Computed values

At the DFT-r2SCAN level, Nb<sub>2</sub>WSiGe<sub>5</sub> in C2, monoclinic shows a compression modulus of 170 GPa.
According to DFT-PBEsol, SiGe in P6<sub>3</sub>mc, hexagonal has a compression modulus of 81 GPa.
According to rev-vdW-DF2, SrGeF<sub>6</sub> in Fm-3m, cubic has a computed lowest direct bandgap of 5.949 eV.
At the DFT-HSE06 level, Y2Zn2Cu in C2/m shows a computed energy gap of 0.00 eV.
At the DFT (LDA) level, BaMn<sub>2</sub>PSb in I4mm, tetragonal (nonmagnetic calculation) (remark: doubtful: it includes the strain energy of another functional's geometry) shows an energy relative to the FM-initialized state of 114.1 meV per Mn atom.
According to DFT-HSE06, BaSrRh2O6 in P3m1 (remark: doubtful: it includes the strain energy of another functional's geometry) has a ΔE<sub>f</sub> of -1.67 eV/atom.
At the DFT-HSE06 level, Pb<sub>4</sub>GeS<sub>5</sub> in I4, tetragonal (-2.4% biaxial strain in (001), no Poisson relaxation) shows a computed energy gap of 0.90 eV.
At the WC level, Ag4TeSeS6 in P1 (remark: doubtful: it includes the strain energy of another functional's geometry) shows a ΔE<sub>f</sub> of -0.02 eV/atom.
According to MGGAC, CrB<sub>2</sub> in Cmmm, orthorhombic (ferromagnetic alignment) has a net magnetic moment μ of 0.67 μ_B/atom.
According to DD-r²SCANH, C<sub>6</sub>H<sub>9</sub>N<sub>3</sub>S<sub>2</sub> in P2<sub>1</sub>, monoclinic (-1.5% isotropic strain within the (001) plane) has a computed energy gap of 3.95 eV.
At the rVV10 level, C8H16N2O8S2 in P-1 (-1.5% uniaxial strain along [001], other dimensions held) shows an E<sub>strained</sub> − E<sub>unstrained</sub> of 0.187 meV/atom and a uniaxial stress σ (positive in tension) of -0.519 GPa.
At the DFT-PBEsol level, MoAu<sub>5</sub> in P2/m, monoclinic (+1.6% isotropic strain within the (001) plane) shows a net magnetic moment μ of 0.00 μ_B/atom.
At the LC-ωPBE level, CsGeO<sub>6</sub>Br in P312, trigonal shows a computed lowest direct bandgap of 9.214 eV.
According to HSE06+D3, Sn<sub>2</sub>PtS<sub>3</sub>Se<sub>3</sub> in P3m1, trigonal (+0.8% isotropic strain within the (0001) plane) has an a of 3.716 Å, a lattice parameter c of 17.58 Å, a mass density of 6.047 g/cm³, an average distance from each atom to its closest neighbor of 2.556 Å, a min. Se–1NN distance of 2.486 Å and a distance from Se to its farthest first-shell neighbor of 2.671 Å.
According to DFT-PBEsol, Zr3Pt2NiSi3 in P3m1 has an elastic-constant Debye temperature T<sub>D</sub> of 373.2 K.
At the r²SCAN-L level, hexagonal Pd2Ge in P-62m shows a density of states within about 0.2 eV of the Fermi energy of 0.231 states/eV per atom.
At the DFT-HSE06 level, BaAg<sub>2</sub>Ga in R-3m, rhombohedral shows a density of states within about 0.2 eV of the Fermi energy of 0.434 states/eV per atom and a mean Fermi speed of 6.988 10⁵ m/s.
At the MACE-MPA-0 (machine-learned potential) level, MgZn<sub>2</sub>Te<sub>3</sub> in P-3m1, trigonal shows a ΔE<sub>f</sub> of -0.40 eV/atom.
At the SevenNet-l3i5 (machine-learned potential) level, V<sub>3</sub>NbNi<sub>2</sub> in P4/mmm, tetragonal shows a ΔE<sub>f</sub> of -0.05 eV/atom.
According to DFT-PBEsol, Fe<sub>3</sub>Ni<sub>4</sub>Si in I4/mmm, tetragonal has a net magnetic moment μ of 1.11 μ_B/atom.
At the BLYP+D3 level, cubic inverse perovskite Ca<sub>3</sub>GeO (remark: doubtful: the gap is so narrow that the bands may be crossed or inverted) shows a computed lowest direct bandgap of 0.028 eV. When Ca3GeO (Imma) is measured, the band gap is 0.8 eV (powder, diffuse reflectance).
According to PET-OMat-S (machine-learned potential), Ni7Sb in Fm-3m has an isotropic aggregate V<sub>P</sub> of 5.335 km/s, a transverse acoustic velocity v<sub>T</sub> in polycrystalline form of 2.662 km/s and an elastic-constant Debye temperature T<sub>D</sub> of 390.2 K.
According to DFT-r2SCAN, YSe<sub>2</sub> in P4<sub>2</sub>/mnm, tetragonal has an average volume per atom of 31.1 Å³ per atom.
At the r²SCAN+D3(BJ)-ATM+SOC level, K3Tl3H4F2 in C2 (on the lattice of Cs3K3H4F2) shows a reciprocal of the direction-averaged inverse hole effective mass of 0.707 m0.